Computed values

## PtCa35N12Te18 (P1, no. 1)
r²SCAN+rVV10 results
formation energy: -1.52 eV/atom

## NiSc6Te2 (P-62m, no. 189)
r2SCAN results
formation energy: -0.74 eV/atom

## Cd2BiK3O6 (C2/m, no. 12)
r2SCAN results
formation energy: -1.43 eV/atom

## OsNb2B2 (P4/mnc, no. 128)
r2SCAN results
formation energy: -0.67 eV/atom

## Zr2YN3 (C2/m, no. 12)
r2SCAN results
formation energy: -1.95 eV/atom

## SnHgCs2Te4 (I-42m, no. 121)
r²SCAN+rVV10 results
formation energy: -0.73 eV/atom

## ZnCN2 (I-42d, no. 122)
r²SCAN+rVV10 results
formation energy: -0.17 eV/atom

## Y2PS (I41/amd, no. 141), spin polarisation off
r²SCAN+rVV10 results
formation energy: -2.17 eV/atom

## Sn4Ti3ZrY8O28 (P2/m, no. 10)
r²SCANh results
formation energy: -3.28 eV/atom

## Au7BiSr20O32 (Fmm2, no. 42), spin polarisation off
r²SCANh results
formation energy: -2.18 eV/atom

## Ca2NiTeO6 (P21/c)
r²SCAN+U+rVV10 results
formation energy: -2.25 eV/atom

## BeCoNb (Imma, no. 74)
PBEsol results
formation energy: -0.25 eV/atom

## As4Te4 (P21/c, no. 14)
r²SCAN+rVV10 results
formation energy: 0.05 eV/atom

## Hg2OI (C2/c, no. 15)
r2SCAN results
formation energy: -0.36 eV/atom

## Cr3Sr5O12F (P63, no. 173)
r²SCAN+U results
formation energy: -2.80 eV/atom

## Sn15CrO32 (Fmmm, no. 69)
B3LYP results
formation energy: -1.67 eV/atom

## Cu3La4Si (Pmm2, no. 25)
r2SCAN results
formation energy: -0.30 eV/atom

## Ca5Si2N6 (C2/c, no. 15)
r2SCAN results
formation energy: -1.35 eV/atom

## tetragonal MoNiSr2O6
r²SCAN+U results
formation energy: -2.50 eV/atom
observed: formation enthalpy = -2418 kJ/mol (powder, 298.15 K, drop solution calorimetry)

## GeSeS (P21/c)
r²SCAN+rVV10 results
formation energy: -0.33 eV/atom

## Ti16Ca7BaO40 (Fmm2, no. 42)
r²SCANh results
formation energy: -3.41 eV/atom

## AgSr2Ba (Pnma, no. 62)
r2SCAN results
formation energy: -0.14 eV/atom

## Mo54O (P-4m2, no. 115), spin polarisation off
r2SCAN results
formation energy: 0.00 eV/atom

## Heusler InNi2Mg
r2SCAN results
formation energy: -0.18 eV/atom